| compound | symmetry | system | experimental value | theory | remark | result |
|---|---|---|---|---|---|---|
| Fe2EuP2 | I4/mmm, #139 | - | net moment = 1.34 μB/atom (roughly, at 2 K, by magnetisation, on a polycrystal) | DFT (r2SCAN) | - | magnetization M 0.0 μB/atom |
| 10^18.75 cm⁻³ Tl-doped SnS from growth at 400 °C and anion share 1 | - | - | - | VASP (PBEsol with hybrid band edges) | - | log₁₀(p/cm⁻³) 18.99; supersaturation expressed as a chemical potential difference -0.413 eV |
| scheelite-type yttrium orthovanadate | - | - | - | DFT (r2SCAN) | - | magnetization M 0.0 μB/atom |
| wolframite-type scandium tantalate | - | - | - | DFT (r2SCAN) | - | calculated band gap Eg 4.7 eV |
| ScZrCH | P3m1, #156 | face: (0 0 1) | - | a learned potential, on slabs that it relaxed and DFT didn't | - | area-weighted surface energy of the Wulff shape (MLIP-relaxed slabs, no DFT relaxation) 1.56 J m⁻²; surface area share of the dominant form in the equilibrium morphology (slabs relaxed by ML potential, not DFT) 72 %; equilibrium crystal shape (ECS) flatness (slabs relaxed by ML potential, not DFT) 1.35; Wulff shape elongation (MLIP-relaxed slabs, no DFT relaxation) 1; sphericity of the equilibrium crystal shape from slabs relaxed with a machine-learning potential rather than DFT 0.84; {001} contribution to the surface area of the equilibrium crystal shape (ECS), from slabs optimized with an ML potential rather than DFT 27 % |
| 10^17.45 cm⁻³ Mg-doped InSe from growth at 650 °C and anion share 1 | - | - | - | Our DFT code (r²SCAN) | in holes, at the solubility limit | log₁₀ of the upper limit on doping in cm⁻³ 15.10 |
| Y2ScRu2 | I4/mmm | - | - | DFT (r2SCAN) | - | average volume per atom 21 A^3/atom |
| 10^19 cm⁻³ Cd-doped GaSe from growth at 900 °C and anion share 1 | - | - | - | VASP (PBEsol with hybrid band edges) | - | log₁₀(p/cm⁻³) 16.82; thermal ionisation energy of the acceptor 0.177 eV; supersaturation expressed as a chemical potential difference 0.377 eV |
| (HF)3(HBr)(CH3SH) system | - | - | - | counterpoise-corrected MP2/CBS with CCSD(T) correction for pairs | - | relative non-additivity ΔE_nonadd/ΔE_int 35.2 %; binding energy Eb of the least strongly bound monomer 24.5 kJ mol⁻¹ |
| rock-salt ZrN | Fm-3m | (100) surface | - | DFT (r2SCAN) | - | r²SCAN barrier height Eb for dissociative chemisorption of gaseous H2 0.43 eV; dissociation barrier of adsorbed H2 (r2SCAN) 0.57 eV; r2SCAN TS energy for H2 dissociation relative to the gas-phase molecule and clean surface 0.43 eV; molecular H2 adsorption energy (DFT, r2SCAN) -0.15 eV |
| Mg2TlH2F7 | Amm2, #38 | - | - | r²SCAN+rVV10 | - | density 4.31 g/cm^3; energy above the convex hull of competing phases 111 meV atom⁻¹; cohesive energy of the solid 4.14 eV per atom |
| Al3BO6 | P21, #4 | - | - | DFT (r2SCAN) | - | density 3.78 g/cm^3; energy above the convex hull of competing phases 34 meV atom⁻¹; cohesive energy of the solid 6.51 eV per atom |
| TlPd(2 1 1) surface | Pm-3m, #221 | - | - | r²SCAN+rVV10 | - | surface formation energy 0.9 J m⁻² |
| BiI2O6Cl | C2, #5 | - | - | hybrid DFT (HSE06) | - | calculated minimum vertical gap between the valence and conduction bands 4.17 eV |
| Si supercell with 1 Si removed and 2 O and 1 S inserted (q = +2, structure 014267) | - | - | - | Our DFT code (PBEsol) | - | ΔE vs. initial structure -0.91 eV |
| W2LiP3(0001) surface | P63/mmc, #194 | - | - | DFT-PBE | - | vacuum work function 2.8 eV |
| AlGaZnSe4 | I-4, #82 | - | - | r²SCAN+rVV10 | - | density 4.78 g/cm^3; energy above the convex hull of competing phases 2 meV atom⁻¹; cohesive energy of the solid 3.62 eV per atom |
| H\|Si1Ge1\|H at −1% strain with 6×10¹² holes per cm² | - | - | - | Our DFT code (LDA, rigid bands) | - | Stark shift ΔEg -56 meV; gate electrode voltage -0.572 V; t_CET 1.77 nm |
| Ta3Sr2N6 | C2/m, #12 | - | - | DFT-PBE | - | density 8.62 g/cm^3; energy above the convex hull of competing phases 38 meV atom⁻¹; cohesive energy of the solid 6.46 eV per atom; density of states at the Fermi level 0.23 per eV per atom |
| Al3Ba | I41/amd, #141 | - | - | DFT (r2SCAN) | - | average volume per atom 26 A^3/atom |
| RhNiY2I | P-6m2, #187 | - | - | r²SCAN+rVV10 | - | average volume per atom 24 A^3/atom |
| AuLu8Na7S16 | P2, #3 | - | - | DFT (r2SCAN) | - | magnetization M 0.0 μB/atom |
| V2MgCa3O9 | P-3c1, #165 | - | - | DFT (r2SCAN) | - | formation energy -3.0 eV per atom |
| Ni2MoP3 | P-6m2, #187 | - | - | DFT (r2SCAN) | - | energy above the convex hull of competing phases 34 meV atom⁻¹; density of states at the Fermi level 0.35 per eV per atom |
| Ta2CTe2 | P-3m1 | - | - | DFT (r2SCAN) | - | formation energy -0.5 eV per atom |
| InYBa2Se5 | Cmc21, #36 | - | - | r²SCAN+rVV10 | - | magnetization M 0.0 μB/atom |
| AlZn2AsO6 | R3, #146 | - | - | DFT (r2SCAN) | - | density 5.66 g/cm^3; energy above the convex hull of competing phases 37 meV atom⁻¹; cohesive energy of the solid 4.62 eV per atom |
| Ga6Y2Ba(10-13) surface | P6/mmm, #191 | - | - | DFT-PBE | - | vacuum work function 3.6 eV |
| alpha-Al2O3 | R-3c | - | volume = 8.47 Å³/atom (diffraction) | DFT (r2SCAN) | - | average volume per atom 8 A^3/atom |
| GaCuCl4 | P-42c, #112 | - | - | DFT (r2SCAN) | - | self-trapping energy EST of a hole 0.63 eV; depth of the hole polaron level 1.23 eV |
| SnCoSc | Pnma, #62 | - | - | DFT (r2SCAN) | - | density 6.65 g/cm^3; energy above the convex hull of competing phases 22 meV atom⁻¹; cohesive energy of the solid 4.46 eV per atom; density of states at the Fermi level 0.32 per eV per atom |
| PdScAs | P63mc, #186 | - | - | r²SCAN+rVV10 | - | magnetization M 0.0 μB/atom |